| formula | space group | system | theory | remark | result | experiment |
|---|---|---|---|---|---|---|
| ordered Ba0.5Sr0.5Hf0.5Ti0.5O3 | P4/nmm | - | DFT (r2SCAN) | doubtful | conduction-band effective mass 0.73 m_e | - |
| NbSbI | P3m1 | on the lattice of NbAsI | PBE+D3(BJ) | - | mean nearest-neighbour distance 2.760 angstrom; average Sb-site bond length (3 nearest neighbors) 2.755 angstrom | - |
| NbSSe | P-3m1 | - | DFT (r2SCAN) | - | mean density of states in a window of roughly ±0.2 eV centred on EF 0.849 states/eV per atom | - |
| NiIr2CoSi4 | Pm | - | DFT-PBE | - | density ρ 9.524 g/cm³; mean nearest-neighbour distance 2.351 angstrom; lattice parameter a 5.306 angstrom; b lattice parameter 3.318 angstrom; lattice constant c 6.084 angstrom; β angle of the conventional unit cell 90.06 degrees | - |
| Al2Bi2As3I3 | - | 2D sheet | DFT (r2SCAN) | doubtful | ionization potential 5.28 eV | - |
| zinc-blende GaAs | F-43m | - | RPBE+D3 | - | formation energy per atom -0.37 eV atom⁻¹ | formation enthalpy = -87.8 kJ/mol (at 298 K, by tin solution calorimetry) |
| 6H-SiC | P63mc | +1.8% shear strain between [11-20] and [0001] | HSE06@PBE | - | theoretical band gap 2.90 eV | unstrained SiC (6H, P63mc): band gap = 3.0 eV (300 K) |
| ZnSiS3 | Cc | +1.5% uniaxial strain along [001] | DFT-PBE | - | theoretical Eg (direct) 2.670 eV | - |
| ordered Ta0.5Nb0.5Co3 | P-6m2 | uniaxial [11-20] strain of +0.75% | DFT-PBE | - | cell volume per atom 12.0 Å^3/atom | - |
| ordered PbS0.5Se0.25Te0.25 | Pmmm | - | DFT (r2SCAN) | doubtful | conduction-band effective mass 0.18 m_e | - |
| LiAlHf2O6 | P4/mmm | - | SevenNet-0 (machine-learned potential) | - | cell volume per atom 13.1 Å^3/atom | - |
| α-GeSe | Pnma | -0.8% biaxial strain in the (100) plane | DFT (LDA) | doubtful: the gap is so narrow that the bands may be crossed or inverted | theoretical Eg (direct) 0.565 eV | unstrained GeSe (Pnma): smallest direct gap = 1.15 eV (single crystal, room-temperature absorption) |
| ZrMoN2 | P-6m2 | - | SCAN | - | mean density of states in a window of roughly ±0.2 eV centred on EF 0.359 states/eV per atom; mean carrier speed at the Fermi energy 4.522 10⁵ m/s | - |
| ordered Ga1.5Al1.5N2As | Pmm2 | - | DFT-PBEsol | - | mean density of states in a window of roughly ±0.4 eV centred on EF 0.148 states/eV per atom | - |
| NbAsO5 | P4/nmm | - | DFT-PBEsol | - | theoretical Eg (direct) 3.349 eV | - |
| Pt8CoFe3 | P2/m | - | PET-OMat-S (machine-learned potential) | not the ground state | formation energy per atom -0.21 eV atom⁻¹ | - |
| Sr2AlBiO6 | Fm-3m | - | LAK | - | cell volume per atom 12.8 Å^3/atom | - |
| chalcopyrite AGSe | - | under 1.5 GPa | DFT-PBEsol | - | cell volume per atom 23.9 Å^3/atom | AgGaSe2 (I-42d) at ambient pressure: volume = 24.26 Å³/atom (diffraction) |
| MoW2Ge3Si3 | I4mm | - | revTPSS | - | formation energy per atom -0.36 eV atom⁻¹ | - |
| LiVSeO4 | Pnma | - | PBE+U | - | lattice parameter a 10.37 angstrom; b lattice parameter 6.155 angstrom; lattice constant c 5.222 angstrom | - |
| Fe2Mn | C2/m | - | MEAM (force field) | doubtful | cell volume per atom 12.0 Å^3/atom | - |
| Li4TiO4 (lithium orthotitanate) | Cmcm | [001]–[010] shear strain: +2.25% | DFT-PBEsol | doubtful | directional harmonic mean hole mass ⟨1/mh*⟩⁻¹ 2.181 m_e | - |
| InGa3P3Sb | Pmm2 | - | optB88-vdW | - | mean density of states in a window of roughly ±0.2 eV centred on EF 0.018 states/eV per atom | - |
| LiS (lithium persulfide) | P6_3/mmc | - | SevenNet-l3i5 (machine-learned potential) | - | cell volume per atom 16.4 Å^3/atom | - |